Calculated properties

1. Si2CGe (space group No. 160), +1.5% [11-20] uniaxial strain: PBE density of electronic states g(E) within roughly 0.2 eV on either side of the Fermi level 0.206 states/eV per atom, total energy per atom referenced to zero strain 0.653 meV/atom, uniaxial stress σ (positive in tension) 1.357 GPa
2. Mo2S3Te, two-dimensional crystal, in-plane εxx = εyy = -3%: PBE computed band gap Eg 1.20 eV
3. Mg3ZnSe4 (space group No. 65): SevenNet-0 (machine-learned potential) Hill shear modulus 28.25 GPa, VRH Young's modulus 74.41 GPa
4. SnO (space group Pmn21), -1% biaxial strain in the (010) plane: LDA atomic volume 17.4 Å3/atom [experiment: unstrained SnO (P4/nmm): volume 17.48 Å³/atom (diffraction)]